First-principles data

According to DFT-PBEsol, orthorhombic TaNiGe2Si2 (space group F222, #22) has an electronic density of states near the Fermi level (within about 0.2 eV) of 0.618 states/eV per atom.
According to DFT-PBE, orthorhombic ZnAg3 (space group Cmmm, #65) (remark: without LO-TO splitting) has a maximum zone-center phonon frequency (no LO-TO splitting) of 181 cm^-1.
At the DFT-PBEsol level, cubic ThFe2 (space group Fd-3m, #227) shows an average volume per atom of 15.8 Å³ per atom. Experiment gives ThFe2 (I4/mmm) a volume of 26.69 Å³/atom (diffraction).
At the DFT-PBEsol level, CoNi2Cu (space group R3m) shows an average volume per atom of 10.6 Å³ per atom.
According to DFT-PBEsol, baddeleyite-type TiO2 (space group P21/c, #14) (-1.5% biaxial strain in the (010) plane, other dimensions held) has an E_strain of 6.537 meV per atom and a ⟨σ∥⟩ (tension positive) of -6.532 GPa.
At the PET-OMat-S (machine-learned potential) level, hexagonal Li3Bi (space group P63/mmc, #194) (-1.6% uniaxial strain along [0001]) shows an average volume per atom of 20.9 Å³ per atom.
According to SCAN, HfZrNbN3 (space group P-3m1) (P-3m1 order with 33% unlike pairs) (remark: doubtful: it includes the strain energy of another functional's geometry) has an energy per atom referenced to the P3m1 atomic arrangement of -6.423 meV per atom.
At the vdW-DF-C09 level, Cd3SSe2 (space group Cm) (-1.5% uniaxial strain along [001]) shows an electron band mass of 0.08 m_0.
At the GLLB-SC level, monoclinic HfZrSn2S8 (space group C2/m, #12) shows a direction-averaged hole mass mh (harmonic mean) of 0.792 m_0.
At the EAM (force field) level, trigonal PtNi3Cu2Al4 (space group P3m1, #156) (-0.5% biaxial strain in the (10-10) plane) shows an E_strain of 0.182 meV per atom and a ⟨σ∥⟩ (tension positive) of -0.392 GPa.
At the DFT-PBE level, rhombohedral ScAgTe2 (space group R3m, #160) shows an electron band mass of 0.58 m_0.
At the DFT-PBEsol level, monoclinic Ga6Se7 (space group P21/m, #11) (+1% biaxial strain in the (001) plane) shows a unit-cell parameter a of 8.872 Å, a unit cell dimension b of 3.863 Å, a length of lattice vector c of 16.44 Å, a density of 5.814 g/cm^3, a nearest-neighbor distance averaged over all atoms of 2.547 Å and a shortest Se–X distance (X in the first shell) of 2.473 Å.
According to DFT (LDA), a sheet of SnTe2 has an electronic density of states near the Fermi level (within about 0.2 eV) of 0.500 states/eV per atom.
At the DFT-PBE level, B2 MgAu (+3% biaxial strain in the (111) plane) shows an electronic density of states near the Fermi level (within about 0.2 eV) of 0.293 states/eV per atom, an average vF of 13.22 10⁵ m/s, an E_strain of 15.26 meV per atom and a ⟨σ∥⟩ (tension positive) of 4.370 GPa.
According to revPBE, monoclinic InAl5P6 (space group Cm, #8) (remark: doubtful) has an electron band mass of 0.34 m_0.
At the MACE-MPA-0 (machine-learned potential) level, cubic Pb2ZrHfO6 (space group Fm-3m, #225) shows an E_f of -2.62 eV/atom.
At the rev-vdW-DF2 level, tetragonal CuSnO2 (space group P4mm, #99) (at 2 GPa) shows an average volume per atom of 14.6 Å³ per atom.
At the DFT-PBEsol level, cubic Ge3N4 (space group I-43d, #220) (at 4 GPa) shows a unit-cell parameter a of 6.761 Å, a density of 5.886 g/cm^3, a nearest-neighbor distance averaged over all atoms of 1.838 Å, a shortest Ge–X distance (X in the first shell) of 1.838 Å, a longest center-to-vertex distance in the Ge coordination polyhedron of 1.838 Å and a volumetric strain of -2.026 %. In the lab, Ge3N4 (phase not stated) at ambient pressure shows a density of 5.25 g/cm³ (300 K).
At the PET-MAD-S 1.6 (machine-learned potential) level, trigonal Hg6SSe5 (space group P3m1, #156) (remark: without LO-TO splitting) shows a maximum zone-center phonon frequency (no LO-TO splitting) of 239 cm^-1.
According to DFT-PBE, CsCl-type VFe has an electronic density of states near the Fermi level (within about 0.2 eV) of 1.253 states/eV per atom, an average vF of 2.914 10⁵ m/s, a spin polarization near the Fermi level of 60.43 % and a maximum local spin moment of 1.153 Bohr magnetons. Experiment gives it an ordered moment of 1.14 μB (CsCl type, ordered, for Fe, approximate, derived from sublattice moments of 80% ordered sample).
At the DFT-PBE level, monoclinic Zr2As3PS12 (space group Pm, #6) (remark: without LO-TO splitting) shows a maximum zone-center phonon frequency (no LO-TO splitting) of 607 cm^-1.
At the PBE+D3(BJ) level, trigonal HfMoNbS6 (space group P3m1, #156) shows a density of 5.512 g/cm^3, a nearest-neighbor distance averaged over all atoms of 2.471 Å, a unit-cell parameter a of 3.379 Å, a length of lattice vector c of 17.05 Å and an average distance from the Mo site to its 6 nearest neighbors of 2.444 Å.
At the WC level, a two-dimensional (2D) nanosheet of MoSe2 shows a calculated direct band gap of 1.650 eV.
At the DFT-PBEsol level, MnFePd3Ni3 (space group Pmmm) (+1.6% uniaxial strain along [010]) shows an electronic density of states near the Fermi level (within about 0.2 eV) of 0.683 states/eV per atom, a spin polarization near the Fermi level of -39.02 %, a maximum local spin moment of 3.655 Bohr magnetons, an E_strain of 1.673 meV per atom and a stress along the uniaxial loading direction (positive for tension) of 2.717 GPa.